Calculated properties

We ran rigid-ion Morse (force field) on monoclinic SnGeSiO6 (P2) (remark: without LO-TO splitting) and found that its highest optical phonon frequency at Γ is 1050 cm⁻¹.

Experimentally, unstrained LiSbO3 (Pnna) has a volume of 10.78 Å³/atom (diffraction). We ran DFT-PBE on rhombohedral LiSbO3 (R-3) ((11-20) biaxial strain, ε = -4.5%) and found that its volume per atom is 11.1 Å3/atom.